rigid-ion Morse (force field) predicts that TiZrSr2O6 (I4/m) has a volume of 13.1 Å³/atom.
DFT-PBEsol gives Ge5Si2C3 (Cm) (pressurized to 4 GPa) a theoretical band gap of 0.00 eV.
PBE+D3(BJ) gives HfTe2 (P-3m1) a volume of 28.5 Å³/atom.
PET-MAD-S 1.6 (machine-learned potential) gives ε-SnAg3 (-1.6% axial strain in the [001] direction) a volume of 18.8 Å³/atom. In the lab, unstrained SnAg3 (Pmmn) shows a volume of 18.49 Å³/atom (diffraction).
DFT-PBE predicts that RuNiSi4 (R-3m) has a volume of 14.5 Å³/atom.
DFT (LDA) gives AlIn3P4 (I-43m) a density of states within about 0.2 eV of the Fermi level of 0.363 states/eV per atom.
PBE0@PBE predicts that an ultrathin sheet of Bi2Sb4Se6Te3 has an ionization energy of 6.11 eV.
MACE-MPA-0 (machine-learned potential) predicts that PdPt3Si4 (Pm) ((010) plane strained biaxially by -1%) has a volume of 15.0 Å³/atom.
DFT-PBE gives AsSb3 (Cm) ((100) plane strained biaxially by -0.5%) (remark: doubtful) a density of states within about 0.2 eV of the Fermi level of 0.102 states/eV per atom.
HSE06@PBE predicts that an ultrathin sheet of NbNaCl6 has an ionization energy of 8.63 eV.
DFT (LDA) predicts that AlScO3 (R3c) (remark: doubtful) has a mean electron effective mass of 2.69 m_e.
DFT-PBEsol gives AlGa3O6 (Cm) (-1% axial strain in the [010] direction) a longest distance from Ga to its first shell of neighbours of 2.057 Å and a mean transverse strain of 0.260 %.